| crystal | space group | case | theory | remark | result | expt. |
|---|---|---|---|---|---|---|
| (11-20)-oriented Al5In2 surface | R-3m, no. 166 | t_film = 4.6 Å | optB88-vdW | doubtful | density of states within about 0.2 eV of the Fermi level 0.477 states/eV per atom | - |
| ZrHf3SSe7 | Cm, no. 8 | - | PBE+D3(BJ) | - | mean spacing of the layers 6.044 Å | - |
| (11-20)-oriented Cu2ScN2I surface | P-6m2, no. 187 | t_film = 8.1 Å | DFT-LDA | doubtful: it includes the strain energy of another functional's geometry | surface energy 0.75 J/m² | - |
| (11-20)-oriented TaAgO3 surface | R-3c, no. 167 | t_film = 8.2 Å | DFT-LDA | doubtful: it includes the strain energy of another functional's geometry | surface energy 1.50 J/m² | - |
| WSnO4 | I4_1md, no. 109 | - | GGA-PBEsol | - | formation energy -1.74 eV per atom | WSnO4 (phase not stated): formation enthalpy = -1163 kJ/mol (298 K) |
| SnC | P6_3mc, no. 186 | neutral vacant C site (VC) (site 1 of 2), 32-atom simulation cell | GGA-PBEsol | - | computed gap between filled and empty levels 0.000 eV | - |
| MoZrTe4 | P2_1/m, no. 11 | - | HSE03 | - | computed band gap 0.00 eV | - |
| half-Heusler FeNbSb | - | W atom occupying a Nb lattice site (WNb), on 1 of 8 sublattice sites | GGA-PBE | doubtful | net spin moment of the cell 0.333 μB; largest spin moment on one atom 0.097 μB | - |
| (110)-oriented B2 RuHf surface | Pm-3m, no. 221 | t_film = 4.5 Å | PET-MAD-S 1.6 (machine-learned potential) | - | surface energy 2.45 J/m² | - |
| (001)-oriented ZrHfO4 surface | P2_1, no. 4 | t_film = 10.5 Å | GGA-PBE | doubtful: it includes the strain energy of another functional's geometry | surface energy 2.41 J/m² | - |
| Sb2Te3 | - | neutral vacant Te site (VTe) (3-fold site) in a sheet, -2% in-plane biaxial strain, 45-atom supercell, Sb-rich conditions | GGA-PBE | - | formation energy 1.02 eV | - |
| NbTiSr2O6 | I4/m, no. 87 | Na atom occupying a Sr lattice site (NaSr), on 1 of 6 sublattice sites | GGA-PBEsol | - | density of states within about 0.4 eV of the Fermi level 0.176 states/eV per atom | - |
| (110)-oriented α-InCuSe2 surface | - | t_film = 6.1 Å | DFT-LDA | - | ionization potential 5.42 eV | InCuSe2 (I-42d): ionisation energy = 5.65 eV (single crystal, (011) face, photoelectron spectroscopy) |
| MoWGeSi3 | P4mm, no. 99 | - | GGA-PBE | - | lattice constant a 3.253 Å; lattice constant c 7.981 Å | - |
| Ga2PAs | P-4m2, no. 115 | neutral P-on-As antisite (PAs), 32-atom cell, chemical potentials of the pure elements | rSCAN | doubtful: it includes the strain energy of another functional's geometry | formation energy -0.05 eV | - |
| Cd2SSe | R-3m, no. 166 | neutral Cd self-interstitial (Cd_i), 28-atom cell, chemical potentials of the pure elements | SevenNet-0 (machine-learned potential) | - | formation energy 1.52 eV | - |
| MoNi | P4/nmm | - | GGA-PBE | - | lowest optical phonon at the zone centre (negative if imaginary) -27.52 cm⁻¹ | - |
| ZnMgF4 | P-42_1m, no. 113 | - | r2SCAN meta-GGA | - | computed band gap 5.64 eV | - |
| (11-20)-oriented 3R delafossite YCuO2 surface | - | t_film = 5.3 Å | GGA-PBEsol | - | computed smallest direct gap 1.922 eV | - |
| MnFe2 | P-3m1 | - | GGA-PBE | - | net magnetic moment 1.71 μB per atom | - |
| AlBN2 | - | (010) film, about 10 Å thick (on the ordered crystal's own axes) | r2SCAN meta-GGA | - | computed band gap 2.45 eV | - |
| chalcopyrite CuGaSe2 | I-42d | (110) surface, 5.9 Å film | GGA-PBEsol | - | electron affinity 4.77 eV | CuGaSe2 (I-42d): electron affinity = 4 eV |
| AlB2N2P | Cm, no. 8 | neutral vacant P site (VP), 36-atom simulation cell | SCAN | doubtful | net spin moment of the cell 0.333 μB; largest spin moment on one atom 0.050 μB | - |
| PbCdSSe | P3m1 | (11-20) surface, 6.1 Å film | rVV10 | - | electron affinity 3.96 eV | - |